{"compound": "SnSiO4", "space_group": "P-3m1, no. 164", "method": "r2SCAN meta-GGA", "average volume per atom [A^3/atom]": 21.7}
{"compound": "SnSi2CGe2", "space_group": "P3m1, no. 156", "system": "at 10 GPa", "method": "r2SCAN meta-GGA", "average volume per atom [A^3/atom]": 17.8}
{"compound": "Hg2TeS", "space_group": "Cm, no. 8", "method": "PET-OMat-S (machine-learned potential)", "average volume per atom [A^3/atom]": 31.6}
{"compound": "Ni2CdO4", "space_group": "Fd-3m, no. 227", "system": "-1.5% biaxial strain in the (110) plane", "method": "SevenNet-0 (machine-learned potential)", "average volume per atom [A^3/atom]": 11.5}
{"compound": "AlIn3O6", "space_group": "R32, no. 155", "system": "R3 order with 38% unlike pairs", "method": "SevenNet-0 (machine-learned potential)", "average volume per atom [A^3/atom]": 12.1}
{"compound": "TaTiBa2O6", "space_group": "P4/mmm, no. 123", "method": "DFT (PBE)", "average volume per atom [A^3/atom]": 13.7}
{"compound": "PtCu3", "space_group": "P-6m2", "method": "MACE-MPA-0 (machine-learned potential)", "average volume per atom [A^3/atom]": 13.2}
{"compound": "stannite ZnCu2GeTe4", "method": "r2SCAN meta-GGA", "average volume per atom [A^3/atom]": 27.2}
{"compound": "Co5Ir", "space_group": "C2/m, no. 12", "system": "+1% uniaxial strain along [100]", "method": "DFT (PBEsol)", "average volume per atom [A^3/atom]": 11.2}
{"compound": "CdSe", "space_group": "Fm-3m", "system": "+3.6% uniaxial strain along [111]", "experimental value": "unstrained CdSe (P63mc): volume = 28.05 Å³/atom (diffraction)", "method": "PET-OMat-S (machine-learned potential)", "average volume per atom [A^3/atom]": 24.1}
{"compound": "AlCuAu2", "space_group": "I-4m2, no. 119", "method": "r2SCAN+rVV10", "average volume per atom [A^3/atom]": 15.0}
{"compound": "ScAgO2", "space_group": "P3m1, no. 156", "method": "DFT-LDA", "average volume per atom [A^3/atom]": 14.3}
{"compound": "FeTlCs2F6", "space_group": "Fm-3m, no. 225", "method": "DFT (PBEsol)", "average volume per atom [A^3/atom]": 19.1}
{"compound": "CdZnO2", "space_group": "Cm", "system": "started as Cm (form 2)", "method": "r2SCAN meta-GGA", "average volume per atom [A^3/atom]": 14.0}
{"compound": "HfKCsF6", "space_group": "P3m1, no. 156", "system": "-2.4% biaxial strain in the (0001) plane", "method": "PET-OMat-S (machine-learned potential)", "average volume per atom [A^3/atom]": 18.6}
{"compound": "Nb2CN", "space_group": "Imm2", "method": "r2SCAN meta-GGA", "average volume per atom [A^3/atom]": 11.0}
{"compound": "Co2FeMn", "space_group": "Imm2, no. 44", "system": "-1.2% biaxial strain in the (001) plane", "method": "PET-OMat-S (machine-learned potential)", "average volume per atom [A^3/atom]": 11.4}
{"compound": "Pt2TiSe4Te2", "space_group": "C2/m, no. 12", "method": "DFT (PBEsol)", "average volume per atom [A^3/atom]": 23.7}
{"compound": "Ta2Fe2Mn2O9", "space_group": "P-3c1, no. 165", "method": "PBE+U", "average volume per atom [A^3/atom]": 11.9}
{"compound": "Al4GaBN6", "space_group": "Cm, no. 8", "system": "at 6 GPa", "method": "PET-OMat-S (machine-learned potential)", "average volume per atom [A^3/atom]": 9.7}
{"compound": "PtNiGe2", "space_group": "Pmc21", "system": "+2.4% uniaxial strain along [010]", "method": "PET-OMat-S (machine-learned potential)", "average volume per atom [A^3/atom]": 15.4}
{"compound": "InSbSeTe2", "space_group": "Imm2, no. 44", "method": "DFT (PBE)", "average volume per atom [A^3/atom]": 30.9}
{"compound": "SnHfO4", "space_group": "Pmma, no. 51", "system": "-4.5% biaxial strain in the (100) plane", "method": "PET-MAD-S 1.6 (machine-learned potential)", "average volume per atom [A^3/atom]": 19.2}
{"compound": "AlAuSe2", "space_group": "P-3m1, no. 164", "method": "r2SCAN meta-GGA", "average volume per atom [A^3/atom]": 20.1}
{"compound": "Pb3SSeTe", "space_group": "P3m1, no. 156", "method": "DFT-LDA", "average volume per atom [A^3/atom]": 28.6}
{"compound": "ZnSiN2", "space_group": "P21/c", "system": "-0.5% biaxial strain in the (001) plane", "method": "DFT-LDA", "average volume per atom [A^3/atom]": 10.5}
{"compound": "Al7Te10", "space_group": "R32, no. 155", "method": "DFT (PBE)", "average volume per atom [A^3/atom]": 34.0}
{"compound": "Ti4B3C", "space_group": "Pm, no. 6", "system": "+0.8% biaxial strain in the (001) plane", "method": "PET-OMAD-S (machine-learned potential)", "average volume per atom [A^3/atom]": 10.1}
{"compound": "Sn4Si4Te9S3", "space_group": "P1, no. 1", "method": "rVV10", "average volume per atom [A^3/atom]": 32.0}
{"compound": "ZrSc2SrO6", "space_group": "R32, no. 155", "method": "r2SCAN meta-GGA", "average volume per atom [A^3/atom]": 12.7}
{"compound": "L12 Co3Ti", "experimental value": "volume = 11.80 Å³/atom (diffraction)", "method": "DFT (PBEsol)", "average volume per atom [A^3/atom]": 11.1}
{"compound": "Ni2Pd3Co", "space_group": "C2/m, no. 12", "system": "-3% uniaxial strain along [001]", "method": "SevenNet-l3i5 (machine-learned potential)", "average volume per atom [A^3/atom]": 13.4}